hybrid DFT (HSE06) run on GaAl(NH3)Se3 (No. 4) finished: calculated band gap = 1.9 eV
DFT (r2SCAN) run on Ruddlesden–Popper Sr3Ru2O7 (No. 68) finished: formation energy = -2.2 eV/atom
hybrid DFT (HSE06) run on Na2W2O7 (No. 64) finished: calculated band gap = 5.5 eV
DFT (r2SCAN) run on BiVO4 (P21/c) finished: volume = 15 Å³/atom [experiment: BiVO4 (Pbcn): volume 13.51 Å³/atom (diffraction)]
r2SCAN+rVV10 run on Gd4IrTe3 (No. 166) finished: volume = 28 Å³/atom
DFT (r2SCAN) run on Hf2N2Po (No. 71) finished: density = 9.97 g/cm³, energy above competing phases = 32 meV/atom, cohesive energy = 6.40 eV/atom
r2SCAN+rVV10 run on PbVO3(OH) (P-1) finished: calculated least direct gap = 2.88 eV
DFT (r2SCAN) run on Hf3WN6 (Ia-3) finished: shear modulus = 131 GPa, Young's modulus = 334 GPa
DFT (r2SCAN) run on CaYPt (Pnma) finished: shear modulus = 18 GPa, Young's modulus = 48 GPa
DFT (PBEsol) run on Fe4Ni5Al10 (No. 87) finished: volume = 12 Å³/atom
hybrid DFT (HSE06) run on MgCdPtO4 (No. 91) finished: calculated band gap = 3.5 eV
vdW-DF3-opt2 run on Sn3Ta2S4 (No. 166) finished: density = 7.24 g/cm³, energy above competing phases = 23 meV/atom, states at Fermi level = 0.39 per eV per atom
DFT (r2SCAN) run on Mn3Co3Ga2 (No. 47) finished: density = 7.82 g/cm³, energy above competing phases = 41 meV/atom, cohesive energy = 3.90 eV/atom, states at Fermi level = 0.53 per eV per atom
r2SCAN+rVV10 run on orthorhombic antiperovskite Ba3SiO finished: calculated least direct gap = 0.44 eV
DFT (r2SCAN) run on ordered Cu3Se1.5S0.5 (No. 35), (112) surface finished: surface energy = 0.4 J/m2
hybrid DFT (HSE06) run on BeSe (No. 136) finished: calculated band gap = 3.7 eV [experiment: BeSe (F-43m): band gap 4.2 eV]